[GGA-PBE] TiSSe, 2D form, in the ZrSSe lattice: computed E_g (direct) = 0.347 eV
[GGA-PBE] SrPtAs in P63/mmc, -3.6% uniaxial strain along [1-100]: volume = 24.0 Å³/atom
[GGA-PBE] orthorhombic MgZn3O4 in Amm2, no. 38, [100] axis strained uniaxially by -2%: direction-averaged hole mass m_h (harmonic mean) = 0.618 m0
[MACE-MPA-0+D3(BJ) (machine-learned potential)] hexagonal yttrium orthoaluminate: bulk modulus K = 177 GPa; vs measured: YAlO3 (Pnma): bulk modulus 192 GPa (isothermal equation of state from diffraction to 8.8 GPa)